Computed values

Task: estimate the r2SCAN meta-GGA result for BeCd3Te4 in I-42m.
Answer: cell volume per atom 32 Å^3/atom

Q: What does r2SCAN meta-GGA give for Sc2Ti3N4 in P-3m1 (on the lattice of Sc2Zr3N4)?
A: The average nearest-neighbor distance is 2.225 Å and the first-shell ⟨d⟩ at the Ti site is 2.201 Å.

Q: What does MS0 give for InCd₂LiSe₄ in I4̄2m, No. 121?
A: The ΔH_f is -0.8 eV per atom.

Task: estimate the HSE06 hybrid DFT result for In5Te6 in C2/m (-3% biaxial strain in the (010) plane).
Answer: cell volume per atom 30 Å^3/atom

Q: What does optPBE-vdW give for Ni₂RuWGe₂ in P4mm, No. 99?
A: The density of states within about 0.2 eV of the Fermi energy is 0.999 states/eV per atom, the spin polarization P close to the Fermi level is -17.51 % and the maximum site-projected spin moment is 0.395 μB.

Task: estimate the PBEsol+SOC result for Co₆PtMo in P4/mmm, No. 123.
Answer: net magnetization 0.8 μ_B/atom

Q: What does MGGAC give for C₁₅H₁₀O₂ in P1̄, No. 2 (P = 3 GPa)?
A: The calculated lowest direct band-gap energy E_dir is 1.902 eV.

Q: What does PET-OMat-S+D3(BJ) (machine-learned potential) give for PbIn₄Ge₃Te₄ in Pm, No. 6 (biaxially strained by +0.75% in the (001) plane)?
A: The cell volume per atom is 33 Å^3/atom.

Q: What does WC give for Ta₃ZrC₄ in C2/m, No. 12?
A: The density of states within about 0.2 eV of the Fermi energy is 0.301 states/eV per atom.

Q: What does HISS give for Pt₄La₂Mg₃Ca in C222, No. 21?
A: The calculated VBM–CBM gap is 0.0 eV.

Task: estimate the MACE-MPA-0 (machine-learned potential) result for NiRh₂Ru₇ in P3m1, No. 156 (biaxially strained by -1.5% in the (0001) plane).
Answer: strain energy 13.92 meV/atom and average in-plane normal stress (+ tensile, − compressive) -11.24 GPa

Task: estimate the PET-OMat-S+D3(BJ) (machine-learned potential) result for Ti₄MgCaO₁₀ in Amm2, No. 38 (under uniaxial strain of -0.5% in the [001] direction).
Answer: cell volume per atom 14 Å^3/atom

Task: estimate the r2SCAN meta-GGA result for Ge6SSe3Te2 in P3m1 (+2% biaxial strain in the (0001) plane).
Answer: cell volume per atom 25 Å^3/atom

Task: estimate the DFT (PBEsol) result for PtNi₃V₆ in Amm2, No. 38.
Answer: calculated VBM–CBM gap 0.0 eV

Q: What does PET-OMat-S (machine-learned potential) give for Pt₂FeCr in C2/m, No. 12?
A: The ΔH_f is -0.2 eV per atom.

Task: estimate the r2SCAN0 result for CaIn2GeCl6 in R3.
Answer: calculated lowest direct band-gap energy E_dir 5.302 eV

Task: estimate the DFT (PBEsol) result for wurtzite-derived BeSiN₂ (under uniaxial strain of -0.8% in the [010] direction).
Answer: lattice parameter a 4.985 Å, b 5.698 Å, c-axis lattice parameter 4.680 Å, D_calc 3.253 g/cm^3, average nearest-neighbor distance 1.743 Å and shortest N–X distance (X in the first shell) 1.740 Å
Measurements on BeSiN2 (Pna21) find a = 4.977, b = 5.747, c = 4.674 Å (diffraction, on the paper's own axes). Measurements on unstrained BeSiN2 (Pna21) find a density of 3.24 g/cm³ (298 K, X-ray).

Task: estimate the r2SCAN meta-GGA result for Zr2FeZn3 in P63/mmc.
Answer: net magnetization 0.0 μ_B/atom

Q: What does r2SCAN meta-GGA give for CdSn₃S₄ in Pm3̄m, No. 221 (biaxially strained by -0.8% in the (001) plane)?
A: The cell volume per atom is 23 Å^3/atom.

Task: estimate the MACE-MPA-0 (machine-learned potential) result for TaYb₆O₁₂ in R3̄, No. 148 (remark: doubtful: this method may have relaxed the cell to another structure than the given one).
Answer: lowest zone-centre optic mode frequency (negative when imaginary) 69.63 cm^-1

Task: estimate the r2SCAN meta-GGA result for B2 RuV in Pm3̄m, No. 221.
Answer: cell volume per atom 13 Å^3/atom
In experiments on it, the volume is 13.50 Å³/atom (diffraction).

Task: estimate the DFT (PBEsol) result for InCu₄Mg₃ in I4/mmm, No. 139 (remark: without LO-TO splitting).
Answer: highest Γ-point phonon frequency 291 cm^-1

Task: estimate the HSE06 hybrid DFT result for AlIn₃P₂As₂ in P3m1, No. 156.
Answer: ΔH_f -0.4 eV per atom

Task: estimate the CHGNet 0.3.0 (machine-learned potential) result for Np in Im3̄m, No. 229.
Answer: c11 183.8 GPa, c12 128.6 GPa and c44 -73.81 GPa

Task: estimate the r2SCAN meta-GGA result for SnZrHf₄N₈ in Amm2, No. 38 (under uniaxial strain of +2.4% in the [010] direction).
Answer: lattice parameter a 10.47 Å, b 3.175 Å, c-axis lattice parameter 10.28 Å, D_calc 10.07 g/cm^3, average nearest-neighbor distance 2.159 Å and shortest Sn–X distance (X in the first shell) 2.152 Å

Q: What does PET-OMAD-S+D3(BJ) (machine-learned potential) give for Rb4Te3Se in Pm (-1.5% biaxial strain in the (001) plane)?
A: The cell volume per atom is 33 Å^3/atom.

Task: estimate the HSE12 result for C7H8Te in P21.
Answer: calculated VBM–CBM gap 3.9 eV

Task: estimate the PET-OMat-S (machine-learned potential) result for Al₂Mn₃Ge in Cmmm, No. 65.
Answer: lowest zone-centre optic mode frequency (negative when imaginary) 163.4 cm^-1

Task: estimate the GAM result for Ge₄SSe₂Te in P2/m, No. 10 (P = 1.5 GPa).
Answer: cell volume per atom 25 Å^3/atom

Q: What does r2SCAN meta-GGA give for SrCuSeF in P4/nmm?
A: The CBM effective mass is 0.28 mₑ.

Task: estimate the WC result for CoSc₂As in Amm2, No. 38 (remark: doubtful: it includes the strain energy of another functional's geometry).
Answer: ΔH_f -0.8 eV per atom

Q: What does MACE-MPA-0 (machine-learned potential) give for Pb₆SiS₈ in F4̄3m, No. 216?
A: The polycrystalline shear modulus in the Voigt-Reuss-Hill approximation is 11.40 GPa, the Hill-averaged Young's modulus is 27.76 GPa, the c11 is 28.47 GPa, the c12 is 10.32 GPa, the c44 is 13.28 GPa and the Poisson's ratio (Hill) is 0.217.